DFT results

We ran DFT (PBEsol) on Ag2Cu2O3 [I41/amd] (at 9 GPa) (remark: doubtful) and found that its mean atomic volume is 12 Å^3/atom. When Ag2Cu2O3 (I41/amd) at ambient pressure is measured, the volume is 13.22 Å³/atom (diffraction). We ran r²SCAN+SOC on MgZnInAl2 [I4mm, #107] and found that its mean atomic volume is 20 Å^3/atom. We ran rMS-RPBEl on Ba2Y2Si2O [I4/mmm, #139] and found that its mean atomic volume is 28 Å^3/atom. When tin monocarbide [P21/m, #11] (at 2.5 GPa) is calculated with DFT (r2SCAN), the mean atomic volume is 16 Å^3/atom.